DFT results

Formula; Space group; System; measured; Method; Remark; Result
BaCu₂Al; R3̄m, No. 166; -; -; DFT-r2SCAN; -; lowest ω_opt(Γ) (< 0 if imaginary) 54.85 cm-1
chalcopyrite ZnSnN₂; I4̄2d, No. 122; at p = 2.5 GPa; -; DFT-PBEsol; doubtful: the gap is so narrow that the bands may be crossed or inverted; theoretical E_gap 0.05 eV
CaSnO₃; C2/m, No. 12; -; -; DFT-HSE06; -; theoretical smallest direct gap 4.010 eV
SnSi₂; I4₁/amd, No. 141; -; -; SOGGA11; -; V/N 24.5 Å3/atom
Mo2BSi; P63/mmc; -; -; DFT-PBEsol; -; "lowest ω_opt(Γ) (< 0 if imaginary) 126.5 cm-1; phonon contribution to the basal-plane electrical resistivity at room temperature 31.82 uOhm cm; phonon-limited resistivity along the c axis at room temperature 27.43 uOhm cm; electron-phonon coupling strength λ 0.691; 300 K electron mean free path 4.412 nm"
Cd4LaY; F-43m; on the lattice of Mg4LaY; -; rSCAN; -; DOS within ~0.2 eV of E_F 0.846 states/eV per atom
Bi₂O₂Se; Immm, No. 71; -; Bi2O2Se (I4/mmm): volume 18.49 Å³/atom (diffraction); DFT-r2SCAN; -; V/N 22.6 Å3/atom
NbCo4Al; F-43m; -0.75% uniaxial strain along [001]; -; DFT-r2SCAN; -; "DOS within ~0.2 eV of E_F 1.167 states/eV per atom; E(ε) − E(0) 0.465 meV atom⁻¹; σ (uniaxial, tension positive) -1.683 GPa"
LiAg₃Ge₂O₆; P2₁, No. 4; -; -; DFT-HSE06; -; "average distance d_avg from Ag to the 2 nearest atoms 2.277 Å; average distance d_avg from Li to the 2 nearest atoms 1.955 Å"
MgY₂SiO₆; I4/m, No. 87; -; -; DFT-r2SCAN; -; theoretical smallest direct gap 4.282 eV
NbW; Cmme, No. 67; -; -; DFT-PBEsol; -; "DOS within ~0.2 eV of E_F 0.634 states/eV per atom; average Fermi velocity 6.177 10⁵ m/s; Hill-averaged shear modulus G_H 93.93 GPa; E_Hill 250.0 GPa; Hill-averaged Poisson ratio 0.331; speed of sound (longitudinal, polycrystalline) 5.165 km/s"
Hg₂ZnSSe₂; P3m1, No. 156; -; -; r2SCAN+rVV10+SOC; -; E_f -0.43 eV atom⁻¹
2H-ScCuO2; P63/mmc; +2.25% shear strain between [0001] and [11-20]; -; PET-OMAD-S (machine-learned potential); doubtful: differences from other cells or methods may come from unequal k-meshes, smearings or other settings; "lattice thermal conductivity at room temperature, averaged over x, y and z 9.014 W/(m K); lattice thermal conductivity perpendicular to the c axis at room temperature 9.754 W/(m K); κ_L,c(300 K) 7.533 W/(m K); directionally averaged lattice thermal conductivity at room temperature without isotope scattering 9.073 W/(m K)"
TlPbTeI; R3m; -; -; DFT-PBEsol; -; bulk modulus B_0 26 GPa
CoNi₂Al₃; P3̄m1, No. 164; -; -; DFT-r2SCAN; -; "phonon contribution to the basal-plane electrical resistivity at room temperature 9.244 uOhm cm; phonon-limited resistivity along the c axis at room temperature 9.479 uOhm cm; electron-phonon coupling strength λ 0.324; 300 K electron mean free path 15.49 nm"
Ta₂Ti₃N₅; P6̄m2, No. 187; -; -; r2SCAN+D3(BJ)-ATM; -; V/N 10.1 Å3/atom
Nb₄Ni₄SiGe₃; I4mm, No. 107; -; -; DFT-PBEsol; -; DOS within ~0.4 eV of E_F 0.716 states/eV per atom
ordered Hg₀.₂Mg₀.₈S; I4̄m2, No. 119; -; -; DFT-r2SCAN; -; V/N 23.3 Å3/atom
InPbS₃; P3̄1m, No. 162; -; -; r2SCAN+D3(BJ); -; E_f -0.48 eV atom⁻¹
Na₂In₃BrCl₄; C2/m, No. 12; -; -; BLYP; doubtful; hole conductivity effective mass (directional harmonic mean) 1.582 mₑ
Cs2PbO3; Cmc21; -; -; DFT-PBEsol; -; theoretical E_gap 1.62 eV
Heusler MnFe₂Si; -; -; -; DFT-HSE06; "doubtful: the cells may be in different spin or electronic states, so their differences needn't come from the stated change; without LO-TO splitting"; highest-frequency Γ mode without LO–TO splitting 519 cm-1
BaNi4O8; R-3m; -; -; DFT-HSE06; doubtful: it includes the strain energy of another functional's geometry; E_f -1.25 eV atom⁻¹
Cs₂O₈IBr; I4̄m2, No. 119; -; -; DFT-HSE06; -; maximum zone-centre vibrational frequency of the computational cell 925.5 cm-1